Simulation summary

compound	space group	case	lab value	theory	theoretical band gap [eV]
Y2Ni4GeP3	P4mm	-	-	DFT (r2SCAN)	0.00
BaAl2Te4	P4/nbm, tetragonal	start: r²SCAN	-	GW (G0W0@r2SCAN)	2.97
Sr2MgWO6	C2/m	-	Sr2MgWO6 (I4/m): band gap 3.6 eV (powder, diffuse reflectance)	hybrid DFT (HSE06)	4.46
CuHg2GaTe4	Pmn21, orthorhombic	-	-	hybrid DFT (HSE06)	0.63
CaHg16Be15Te32	I-4, tetragonal	-	-	HSEsol	1.80
CaGeSe2	P21/c	-	-	r2SCAN+rVV10	1.13
HfP2S6	Fdd2	-	-	hybrid DFT (HSE06)	3.35
BaBi4O9	Cmc21, orthorhombic	-	-	hybrid DFT (HSE06)	0.00
TlGe3SbTe5	R3m	-	-	hybrid DFT (HSE06)	0.58
AuInO2	R-3m, rhombohedral	-	-	hybrid DFT (HSE06)	1.04
Y2NiIr3	R-3m, rhombohedral	-	-	DFT (r2SCAN)	0.00
(H3O)4HfOsF12	P-1, triclinic	-	-	hybrid DFT (HSE06)	2.46